DFT results

Q: What does DFT (r2SCAN) give for FrLi$_{3}$S$_{2}$ (space group P-3m1)?
A: The volume is 33.7 A^3/atom.

Q: What does DFT (PBEsol) give for TiNb$_{3}$B$_{4}$ (space group Pmm2)?
A: The volume is 11.0 A^3/atom.

Task: estimate the DFT (PBEsol) result for Ti$_{3}$Al$_{5}$ (space group Cmmm).
Answer: volume 15.7 A^3/atom

Experimentally, Co2MnSn (Fm-3m) has a volume of 13.57 Å³/atom (diffraction).
Task: estimate the rMS-RPBEl result for Co$_{2}$MnSn (space group Fm-3m).
Answer: volume 13.2 A^3/atom

Task: estimate the DFT (PBEsol) result for GaAlPBi (space group P3m1).
Answer: volume 25.4 A^3/atom

Task: estimate the vdW-DF2 result for Ba$_{4}$SiGeS$_{4}$Se$_{4}$ (space group Pm).
Answer: volume 31.6 A^3/atom

Q: What does r2SCAN+SOC give for Ag2TlBiCl6 (space group R3) (+2% biaxial strain in the (0001) plane)?
A: The volume is 28.6 A^3/atom.

Q: What does PET-OMat-S (machine-learned potential) give for Mn$_{2}$CoIn (space group F-43m) (remark: not the ground state)?
A: The volume is 14.5 A^3/atom.